We ran r²SCAN on Sr2Sb2O2S3 [P2/c] and found that its optical dielectric constant calculated with r2SCAN is 6.85.
We ran r²SCAN on L10 FePd and found that its bulk elastic modulus is 179 GPa.
We ran HSE06 with spin-orbit coupling on RbPbCl3 [Pnma] and found that its ΔE_g (smallest vertical gap minus band gap, HSE06 with SOC) is 0.19 eV and its HSE06 energy gap without minus with spin-orbit interaction is 0.63 eV.
When LuScO3 [Pnma] is calculated with r²SCAN, the theoretical density is 7.48 g/cm^3, the energy above the convex hull of competing phases is 43 meV per atom and the E_coh per atom is 7.19 eV atom⁻¹.
We ran PBE+U on V2O3F [Pc] and found that its net magnetization is 0.50 Bohr magnetons per atom.
We ran r²SCAN on Li2OsSi3 [P6_3/mmc] and found that its average volume per atom is 14.2 Å3/atom.
We ran r2SCAN+rVV10 on Bi2MgSe4 [R-3m] and found that its average volume per atom is 26.7 Å3/atom.
We ran r2SCAN+rVV10 on Cs4Fe2O3Se2 [P-3m1] and found that its largest atomic magnetic moment is 3.41 Bohr magnetons, its μ_0M is 0.00 T and its energetic preference for ferromagnetism over the lowest-lying alternative ordering is -424 meV per magnetic atom.
We ran r2SCANh on AgCuMnTe2 [Cc] and found that its formation energy is -0.32 eV atom⁻¹.
When Mn3CoP4 [Pm] is calculated with r²SCAN, the average volume per atom is 12.1 Å3/atom.
When LaCoIr3B4 [P2] is calculated with r²SCAN, the formation energy is -0.58 eV atom⁻¹.
Experiment gives NbN (NaCl type, Fm-3m) a density of 8.4 g/cm³. Experiment gives NbN (phase not stated) a cohesive energy of 7.51 eV per atom. We ran r²SCAN on NbN [P-6m2] and found that its theoretical density is 8.23 g/cm^3, its E_coh per atom is 6.82 eV atom⁻¹ and its N(E_F) is 0.293 per eV per atom.
When CsTlPb [P1] (NM calculation) is calculated with r²SCAN, the theoretical density is 6.72 g/cm^3 and the E_coh per atom is 2.08 eV atom⁻¹.
Measurements on Mg(ClO4)2 (P21/c) find a formation enthalpy of -588.3 kJ/mol (298 K). We ran r²SCAN on Mg(ClO4)2 [P2_1/c] and found that its formation energy is -0.53 eV atom⁻¹.
When hexagonal Dy(OH)3 is calculated with HSE (remark: 4f levels left out), the theoretical bandgap energy is 5.59 eV.
We ran HSE on ordered PtSe0.5S0.5 [P-4m2] and found that its theoretical bandgap energy is 1.44 eV.
We ran r²SCAN on K4NaTlO4 [I222] and found that its average volume per atom is 19.3 Å3/atom.
Experiment gives La2NiMnO6 (P21/c) a saturation moment per atom of 0.439 μB (polycrystal, 5 K, magnetization up to 5 T). We ran B3LYP on monoclinic La2NiMnO6 and found that its net magnetization is 0.50 Bohr magnetons per atom.
When MnSnO4 [P21/c] is calculated with r2SCAN+rVV10, the theoretical density is 6.24 g/cm^3 and the E_coh per atom is 5.02 eV atom⁻¹.
When BeSiN2 [Pmc2_1] is calculated with r2SCANh, the net magnetization is 0.00 Bohr magnetons per atom.
As measured, CsFeO2 (Pbca) has an ordered moment of 3.9 μB (for Fe, neutron powder diffraction). We ran r2SCAN+U on cubic CsFeO2 and found that its largest atomic magnetic moment is 3.64 Bohr magnetons, its μ_0M is 0.00 T and its energetic preference for ferromagnetism over the lowest-lying alternative ordering is -399 meV per magnetic atom.
We ran r2SCAN+U on Ba2CeMoO6 [I4/m] and found that its formation energy is -3.06 eV atom⁻¹.
We ran GGA-PBE on GeSi2O6 [I-42m] and found that its theoretical density is 2.12 g/cm^3, its energy above the convex hull of competing phases is 22 meV per atom and its E_coh per atom is 5.88 eV atom⁻¹.
We ran r²SCAN on WIrP [P-62m] (NM calculation) and found that its formation energy is -0.31 eV atom⁻¹.